Calculated properties

formula & symmetry & case & theory & remark & result & expt. \\
\hline
trigonal PtFe$_2$ & P$\bar{3}$m1, trigonal & - & DFT (LDA) & doubtful: it includes the strain energy of another functional's geometry & ΔE$_f$ 0.09 eV/atom & - \\
antifluorite rubidium telluride & - & - & DFT (PBE) & - & volume per atom 53.1 A^3/atom & - \\
InBP2 & P-4m2 & - & DFT (PBEsol) & - & lowest Γ-point phonon frequency excluding acoustic modes (imaginary reported as negative) 114.8 cm-1 & - \\
trigonal Pb$_2$Ti$_2$Te$_5$ & P$\bar{3}$m1, trigonal & - & rVV10 & - & ΔE$_f$ -0.44 eV/atom & - \\
monoclinic Ge$_5$Si$_9$ & C2, monoclinic & +0.8% (001) biaxial strain & GFN1-xTB (tight binding) & - & computed minimum vertical band gap 0.617 eV & - \\
monoclinic CdHgZnTe$_3$ & Cm, monoclinic & - & r²SCAN+rVV10 & - & conduction-band effective mass 0.06 m_0 & - \\
orthorhombic tridymite (silica) & C222$_1$, orthorhombic & - & DFT (PBE) & without LO-TO splitting & highest-frequency Γ mode without LO–TO splitting 1221 cm-1 & SiO2 (P42/mnm): highest zone-centre phonon = 966.2 cm⁻¹ (Raman) \\
orthorhombic MoCrO$_4$ & Cmm2, orthorhombic & +1% strain applied along the [100] axis & DFT (PBE) & - & mean density of states in a window of roughly ±0.4 eV centred on E$_F$ 0.280 states/eV per atom; largest atomic spin magnetic moment 2.527 Bohr magnetons; E$_{strained}$ − E$_{unstrained}$ 1.402 meV atom⁻¹; uniaxial normal stress (compression negative) 4.571 GPa & - \\
BaZrS3 & P63/mmc & - & PET-OMat-S (machine-learned potential) & - & volume per atom 26.0 A^3/atom & - \\
hexagonal HfWN$_2$ & P$\bar{6}$, hexagonal & +2.4% (0001) biaxial strain & SevenNet-l3i5 (machine-learned potential) & - & E$_{strained}$ − E$_{unstrained}$ 11.73 meV atom⁻¹; avg. in-plane stress (+ = tension) 6.152 GPa & - \\
Ta3Nb3C2As4 & P-3m1 & - & rev-vdW-DF2 & - & mean density of states in a window of roughly ±0.4 eV centred on E$_F$ 0.702 states/eV per atom & - \\
orthorhombic TiPdSi$_2$ & Pmc2$_1$, orthorhombic & - & DFT (r2SCAN) & - & volume per atom 14.8 A^3/atom & - \\
zinc-blende GaAs & F-43m & -0.8% biaxial strain in the (001) plane & GLLB-SC & - & conduction-band effective mass 0.03 m_0 & unstrained GaAs (cubic, F-43m): electron mass = 0.067 m_e (300 K) \\
monoclinic HfWO$_4$ & Pc, monoclinic & - & DFT (PBEsol) & - & lattice parameter a 5.004 Å; b-axis length 5.011 Å; c 5.284 Å; ρ$_{calc}$ 10.94 g cm⁻³; nearest-neighbor distance averaged over all atoms 2.039 Å; angle β between the conventional lattice vectors a and c 102.5 degrees & - \\
2H-silicon & - & +0.5% (10$\bar{1}$0) biaxial strain & PET-OMAD-S (machine-learned potential) & without LO-TO splitting & highest-frequency Γ mode without LO–TO splitting 497 cm-1 & unstrained Si (4-layer polytype, P63/mmc): highest zone-centre phonon = 516 cm⁻¹ (powder, Raman at room temperature) \\
WMoO6 & Cmm2 & - & vdW-DF-cx & doubtful: it includes the strain energy of another functional's geometry & ΔE$_f$ -2.11 eV/atom & - \\
InGa5As6 & Pmm2 & - & HSE06@PBE & - & computed bandgap energy 0.96 eV & - \\
monoclinic Sn$_2$OF$_2$ & C2/m, monoclinic & - & rev-vdW-DF2 & - & harmonic average of the effective mass of holes over crystal directions 0.696 m_0 & - \\
cubic Ca$_3$CTe & Pm$\bar{3}$m, cubic & -0.75% strain applied along the [001] axis & DFT (PBEsol) & - & ρ$_{calc}$ 3.554 g cm⁻³; nearest-neighbor distance averaged over all atoms 2.677 Å; minimum distance from Te to its nearest neighbors 3.496 Å; maximum first-shell bond length around tellurium 3.512 Å; strain averaged over the two transverse directions 0.156 % & - \\
monoclinic Ag$_3$Cu$_3$Sn$_2$ & Pm, monoclinic & +1.5% strain applied along the [010] axis & DFT (LDA) & - & computed bandgap energy 0.00 eV & - \\
MgCuSbBr & P4/mmm & - & DFT (LDA) & - & mean density of states in a window of roughly ±0.2 eV centred on E$_F$ 0.552 states/eV per atom; average electron speed at the Fermi level 4.894 10⁵ m/s & - \\
InGaSe$_2$ & - & 2D form, ε$_{biax}$ = -0.75% in plane & DFT (r2SCAN) & - & harmonic average of the effective mass of holes over crystal directions 3.622 m_0; E$_{strained}$ − E$_{unstrained}$ 1.132 meV atom⁻¹; mean in-plane 2D stress (positive = tensile) -0.654 N/m & - \\
rhombohedral Cs$_4$HfSnCl$_{12}$ & R$\bar{3}$m, rhombohedral & +1.5% (10$\bar{1}$0) biaxial strain & PET-OMat-S (machine-learned potential) & - & volume per atom 35.2 A^3/atom & - \\
willemite-II silicon nitride & I$\bar{4}$3d, cubic & - & SevenNet-0+D3(BJ) (machine-learned potential) & - & lowest Γ-point phonon frequency excluding acoustic modes (imaginary reported as negative) 255.8 cm-1 & - \\